Calculated properties

| formula | space group | case | functional | remark | result | observed |
|---|---|---|---|---|---|---|
| Sn4SSeTe2 | P2/m, monoclinic | - | GGA-PBE | - | average volume per atom 29.4 A^3/atom | - |
| Pd3Au2NiSn2 | Pmm2 | - | GGA-PBEsol | - | average DOS within approximately ±0.2 eV of the Fermi level 0.489 states/eV per atom | - |
| ZnSnO3 | R3c, rhombohedral | -1.2% biaxial strain parallel to (0001) | rigid-ion Morse (force field) | - | average volume per atom 10.9 A^3/atom | - |
| Ta2MoReS8 | Cm, monoclinic | +2.4% biaxial strain parallel to (100) | PBE+D3(BJ) | - | average volume per atom 18.4 A^3/atom | - |
| Mg5CuO6 | P2/m, monoclinic | - | GGA-PBE | - | average volume per atom 9.6 A^3/atom | - |
| FeCo2Pt | Pmm2, orthorhombic | uniaxial strain ∥ [010]: +0.8% | LDA (VWN) | - | theoretical band gap 0.00 eV | - |
| TiN | Fm-3m, cubic | lattice fixed to that of InN | PET-OMat-S (machine-learned potential) | - | C11 28.80 GPa; C12 47.73 GPa; C44 109.5 GPa | - |
| cubic perovskite RbGeI3 | - | - | HSE06@PBE | - | theoretical band gap 1.13 eV | - |
| ThCr2Si2-type PrCo2Si2 | I4/mmm | -0.8% biaxial strain in the (001) plane | GGA-PBE | doubtful: the reference from which the result counts may be unsound | strain energy per atom -2.450 meV/atom | - |
| RuPd2NiGe4 | Pm, monoclinic | - | MACE-MPA-0 (machine-learned potential) | - | lowest zone-centre optic mode frequency (negative when imaginary) 77.52 cm-1 | - |
| CoAg2Cu5 | P3m1, trigonal | uniaxial strain ∥ [1-100]: -1.5% | EAM (force field) | - | average volume per atom 13.4 A^3/atom | - |
| PbSnP2 | R3m, rhombohedral | - | PBE+D3 | doubtful | electron effective mass m* 0.12 m_e | - |
| orthorhombic NiGe | - | - | GGA-PBEsol | - | average DOS within approximately ±0.2 eV of the Fermi level 0.304 states/eV per atom; melting temperature T_m 1113 K | melting point 850 °C |
| BaSrZr2O6 | Imm2, orthorhombic | - | rigid-ion Morse (force field) | without LO-TO splitting | highest optical phonon frequency at Γ 944 cm-1 | - |
| ZnPb4SSe4 | I4mm, tetragonal | - | GGA-PBE | - | calculated density 7.356 g/cc; average distance from each atom to its closest neighbor 2.758 angstrom; cell length a 4.325 angstrom; unit-cell parameter c 29.98 angstrom; mean Zn-site bond distance (CN = 6) 2.884 angstrom | - |
| HgZnSe2 | P6_3mc, hexagonal | - | TASK | - | directional harmonic mean hole mass ⟨1/m_h*⟩⁻¹ 0.226 m_e | - |
| WMoN2 | Pnnm, orthorhombic | +1.6% biaxial strain parallel to (001) | GGA-PBE | doubtful | strain energy per atom 11.08 meV/atom | - |
| Al4P3As | Amm2, orthorhombic | - | RPBE+D3 | - | directional harmonic mean hole mass ⟨1/m_h*⟩⁻¹ 0.340 m_e | - |
| KLaNbRuO6 | F-43m, cubic | uniaxial strain ∥ [111]: +1.5% | SevenNet-l3i5 (machine-learned potential) | - | average volume per atom 13.1 A^3/atom | - |
| YAlAs2 | P4/mmm, tetragonal | - | GGA-PBEsol | - | bulk modulus B 78 GPa | - |
| Ti2TaNbRu4 | P4/mmm, tetragonal | - | PET-OMat-S (machine-learned potential) | - | Voigt–Reuss–Hill shear modulus 71.23 GPa; E_VRH 192.8 GPa; C11 319.7 GPa; C12 160.8 GPa; C13 180.4 GPa; C33 293.2 GPa | - |
| Hg3ZnTe4 | P-4m2, tetragonal | - | Stillinger-Weber (force field) | - | average volume per atom 32.3 A^3/atom | - |
| GaCu2Zn | P4/mmm, tetragonal | - | SevenNet-l3i5 (machine-learned potential) | - | average volume per atom 13.4 A^3/atom | - |
| chalcopyrite ZnGeP2 | - | - | revPBE+D3(BJ) | - | C13 63.98 GPa; C33 131.2 GPa; C44 69.10 GPa; ν_VRH 0.247; aggregate compressional wave velocity V_P 6.078 km/s; transverse sound velocity v_t of the polycrystalline aggregate 3.522 km/s | - |
| LaTi3Si4 | Pm, monoclinic | -2.4% biaxial strain parallel to (010) | revPBE | - | average DOS within approximately ±0.2 eV of the Fermi level 0.591 states/eV per atom | - |
| RbBiO2 | R-3m | - | GGA-PBE | - | theoretical band gap 0.85 eV | - |
| InGaN2 | Cm | -4.5% uniaxial strain along [001] | r²SCAN+D3(BJ) | - | electron effective mass m* 0.10 m_e | - |
| GeSi2O6 | C2 | -2.4% uniaxial strain along [001], other dimensions held | GGA-PBE | - | strain energy per atom 2.781 meV/atom; σ (uniaxial, tension positive) -2.381 GPa | - |
| CaSO4 | F-43m, cubic | uniaxial strain ∥ [111]: -1% | RPBE | without LO-TO splitting | highest optical phonon frequency at Γ 1059 cm-1 | unstrained CaSO4 (Cmcm): highest zone-centre phonon 1160 cm⁻¹ (Raman) |
| cubic SrSnO3 | Pm-3m, cubic | - | PET-OMAD-S+D3(BJ) (machine-learned potential) | - | average volume per atom 13.1 A^3/atom | SrSnO3 (Pnma): volume 13.07 Å³/atom (diffraction) |
| SnSiGe2 | P-4m2, tetragonal | - | GGA-PBEsol | - | enthalpy of formation 0.06 eV atom⁻¹ | - |
| SrNb3C6 | R3m, rhombohedral | - | GGA-PBE | - | average DOS within approximately ±0.2 eV of the Fermi level 0.387 states/eV per atom | - |